* ordered Rb0.5Na0.5HO (Pm), +2% biaxial strain in the (001) plane: PBE0 computed band gap 4.84 eV
* fcc Ni, no spin: PW91 (remark: doubtful) density of states within about 0.4 eV of the Fermi level 2.100 states/eV per atom
* BaLi2RbSe4 (I4mm): PET-OMat-S (machine-learned potential) lowest optical phonon at the zone centre (negative if imaginary) 38.14 cm⁻¹
* KBiTi2O6 (Pmm2), on the lattice of KBiHf2O6: r2SCAN meta-GGA computed smallest direct gap 2.926 eV [lab value: unstrained K0.5Bi0.5TiO3 (alloy, P4mm): optical gap = 3.01 eV (ceramic, direct, (αhν)^2 plot, UV-visible Tauc plot)]
* TiNbMo2N4 (Cm), at 3 GPa: MACE-MPA-0 (machine-learned potential) volume 10.4 Å³ per atom
* Cu2GaAlO4 (P-3m1), +2% biaxial strain in the (0001) plane, other dimensions held: DFT-LDA computed smallest direct gap 1.975 eV
* HfWN2 (P4/mmm): rSCAN density of states within about 0.2 eV of the Fermi level 0.536 states/eV per atom, mean Fermi velocity 6.166 10⁵ m/s
* ordered ZnTe0.75S0.25 (Cc), P1 order with 42% unlike pairs: Stillinger-Weber (force field) shear modulus (Hill average) 28.30 GPa, Young's modulus (Hill average) 75.46 GPa, highest zone-centre vibration of the computed cell 410.1 cm⁻¹, energy relative to the Cm order -3.228 meV/atom, Poisson's ratio (Hill average) 0.333, longitudinal speed of sound in a polycrystal 4.586 km/s
* Ga5AlP5Sb (P3m1): GFN1-xTB (tight binding) (remark: without LO-TO splitting) highest zone-center phonon frequency 381 cm⁻¹
* FKNb4O5 (P4/mmm): WC formation energy -2.40 eV per atom
* IK (Fm-3m), at 6 GPa: SCAN volume 34.3 Å³ per atom [lab value: IK (Fm-3m) at ambient pressure: volume = 43.78 Å³/atom (diffraction)]
* KSrZrNbO6 (P4/nmm): MACE-MPA-0 (machine-learned potential) volume 14.1 Å³ per atom
* O3SrTi (Amm2), -3% uniaxial strain along [001]: B3LYP computed smallest direct gap 3.918 eV [lab value: unstrained O3SrTi (cubic perovskite): smallest direct gap = 3.75 eV (Γ-Γ)]
* Al4TeSe2S (P3m1): HSE06@PBE computed band gap 1.22 eV
* rhombohedral LaGaO3 (R-3c): DFT (PBEsol) computed band gap 3.69 eV [lab value: LaGaO3 (orthorhombic perovskite, Pnma): band gap = 4.4 eV]
* Al6CoNiRu (P3m1): MACE-MPA-0 (machine-learned potential) lowest optical phonon at the zone centre (negative if imaginary) 72.22 cm⁻¹
* In2Al4N5P (P3m1): DFT-LDA density of states within about 0.4 eV of the Fermi level 0.045 states/eV per atom
* ordered In0.5Al0.5As0.25Sb0.75 (Pmm2): vdW-DF-C09 (remark: doubtful: it includes the strain energy of another functional's geometry) formation energy -0.13 eV per atom
* ordered Al0.25Ga0.75N (P3m1), -2.25% uniaxial strain along [11-20]: AM05 volume 11.1 Å³ per atom
* O6Pb2SiTi (Fm-3m): DFT (PBEsol) (remark: doubtful) mean electron effective mass 1.61 electron masses
* MoNb3W2 (P3m1), -0.8% uniaxial strain along [11-20]: LAK density of states within about 0.2 eV of the Fermi level 0.693 states/eV per atom
* Au3Pd (C2/m), +0.8% biaxial strain in the (100) plane: EAM (force field) volume 16.5 Å³ per atom
* MnOPdSe (Cm): DFT (PBEsol) density of states within about 0.4 eV of the Fermi level 0.538 states/eV per atom, largest spin moment on one atom 3.013 μB
* MoN2Zr (P-3m1), P-3m1 order with 25% unlike pairs: DFT (PBEsol) density of states within about 0.4 eV of the Fermi level 0.356 states/eV per atom
* rock-salt SbSn (Fm-3m), +2% uniaxial strain along [111]: DFT-LDA energy relative to the unstrained cell 1.382 meV/atom, uniaxial stress, positive in tension 0.799 GPa
* Al2BaO6Ti (P4/mmm): MACE-MPA-0 (machine-learned potential) elastic constant C44 64.66 GPa, Poisson's ratio (Hill average) 0.295, longitudinal speed of sound in a polycrystal 7.312 km/s, transverse speed of sound in a polycrystal 3.940 km/s, elastic Debye temperature 595.1 K
* As2CaMg2 (P-3m1), +1.6% biaxial strain in the (0001) plane: DFT (PBE) volume 24.3 Å³ per atom [lab value: unstrained As2CaMg2 (P-3m1): volume = 23.26 Å³/atom (diffraction)]
* CGa2O (R3m): HSE06 hybrid DFT computed band gap 0.00 eV
* NiO6Pb2W (Fm-3m): PBE+U volume 13.1 Å³ per atom
* Ge2N4Si (Cc), -3% uniaxial strain along [010]: r2SCAN meta-GGA lowest optical phonon at the zone centre (negative if imaginary) 170.9 cm⁻¹, mean electronic relative permittivity 4.940, long-wavelength refractive index (mean over directions) 2.223
* AlBiO6Sc2 (R3), +2.25% shear strain between [11-20] and [0001]: DFT (PBE) (remark: doubtful: the result may have an error that comes from the set-up or the analysis) hole mass (harmonic mean over directions) 3.661 m_e
* W2MoSi6 (C222), +1% biaxial strain in the (010) plane, other dimensions held: PET-MAD-S 1.6 (machine-learned potential) energy relative to the unstrained cell 3.966 meV/atom, mean in-plane stress, positive in tension 4.767 GPa